DFT results

Compound; Space group; System; Functional; Remark; Result; measured
rhombohedral BiAlO3; R3c; -; SevenNet-l3i5+D3(BJ) (machine-learned potential); -; energy of formation -2.2 eV per atom; -
Heusler Ru₂FeSn; -; (110) face, 8.7 Å film; PBE; doubtful: it includes the strain energy of another functional's geometry; surface energy 1.7 J/m²; -
Ga₃AlN₄; No. 215; -; PBE; -; lattice constant a 4.514 Å; -
ScInN₂; No. 12; -; PBEsol; doubtful; hole mass (harmonic mean over directions) 0.633 m_e; -
Sc₂PbSnO₆; No. 146; neutral missing Sc atom (VSc) (site 2 of 2), 30-atom cell; LDA; -; "net spin moment of the cell 0.985 μB; largest spin moment on one atom 0.318 μB"; -
cubic Laves phase ZrNi₂; -; -; LAK; -; density of states within about 0.4 eV of the Fermi level 0.869 states/eV per atom; -
HfNCl; -; Nb atom occupying a Hf lattice site (NbHf) in a sheet, 1 in 8; HSE06; doubtful; work function 4.1 eV; -
TaWSi4; C2/m; Zr substituting for Ta, 1 in 6; PBE; -; substitution energy 0.3 eV; -
hexagonal InN; -; (101̄0) face, 9.2 Å film; LDA; -; electron affinity 5.1 eV; InN (P63mc): electron affinity = 5.8 eV (approximate)
Hf₂CH; No. 166; (112̄0) face, 6.5 Å film; PBEsol; -; work function 3.5 eV; -
ZnSiPAs; No. 160; (112̄0) face, 3.9 Å film; PBE; -; electron affinity 4.4 eV; -
MoO2; -; sheet; HSE06; -; ionization potential 7.4 eV; -
Ga₂B₄GeP₅; No. 8; middle pair; PBEsol; -; calculated gap between filled and empty levels 0.000 eV; -
Hf₂TiN₃; No. 164; (101̄0) face, 5.4 Å film; PBE; -; density of states within about 0.2 eV of the Fermi level 0.411 states/eV per atom; -
In₆AlAs₄Sb₃; No. 44; Si atom occupying an As lattice site (SiAs) (site 2 of 4), 25% Si; LDA; -; "lattice constant a 4.280 Å; lattice constant b 4.335 Å; lattice constant c 43.98 Å; mean distance from the doped site to its 4 nearest neighbours 2.620 Å; change in volume per atom -0.591 %"; -
2H-SnS₂; -; -; PET-MAD-S 1.6+D3(BJ) (machine-learned potential); -; volume 23 Å³ per atom; -
Au₂O₃; No. 43; (010) face, 9.6 Å film; HSE06@PBE; -; calculated band gap 1.2 eV; -
rock salt HfN; No. 225; -; revPBE; -; volume 12 Å³ per atom; volume = 11.53 Å³/atom (diffraction)
scheelite-type ZrSiO₄; -; (001) face, 10.6 Å film; LDA; -; electron affinity 3.8 eV; -
Ge4Se3Te; -; sheet; LDA; doubtful: the k-mesh, or the interpolation on it, may be too coarse; ionization potential 4.4 eV; -
Al₂PAs; No. 166; (112̄0) face, 5.5 Å film; r²SCAN; -; density of states within about 0.2 eV of the Fermi level 0.452 states/eV per atom; -
BaBi₂Cl₈; No. 12; -; AM05; -; mean electron mass 0.63 electron masses; -
SnGeSi6O16; C2; -; SCAN; -; hole mass (harmonic mean over directions) 3.360 m_e; -
SrBiO2I; Cmcm; -; PBE; -; calculated smallest direct gap 3.278 eV; -
TaRu₃; No. 221; Fe atom occupying a Ru lattice site (FeRu), 1 in 24; PBE; -; "density of states within about 0.4 eV of the Fermi level 1.111 states/eV per atom; spin polarisation near the Fermi level -2.93 %; net spin moment of the cell 1.714 μB; largest spin moment on one atom 2.011 μB"; -
NiNbO₄; No. 13; (001) face, 5.0 Å film; r²SCAN; -; largest spin moment on one atom 0.813 μB; -
SnSi₅Ge₅C; No. 6; Al atom occupying a Si lattice site (AlSi) (site 1 of 5), 1 in 10; PBEsol; -; density of states within about 0.4 eV of the Fermi level 0.117 states/eV per atom; -
InGaAl₂O₆; No. 146; -; MACE-MPA-0 (machine-learned potential); -; bulk modulus 192 GPa; -
K₂TaNbO₆; No. 123; -; PBE; -; "lattice constant a 4.025 Å; lattice constant c 8.051 Å"; -
Be₄Te₃Se; No. 215; -; PBE+D3(BJ); -; "mean electronic relative permittivity 7.235; long-wavelength refractive index (mean over directions) 2.690; birefringence (extraordinary less ordinary index) 0.000"; -
In₂AlGa₂As₅; No. 1; -; PBEsol; -; volume 25 Å³ per atom; -
LiCuO; No. 139; (110) face, 12.0 Å film; PET-OMAD-S (machine-learned potential); -; surface energy 0.4 J/m²; -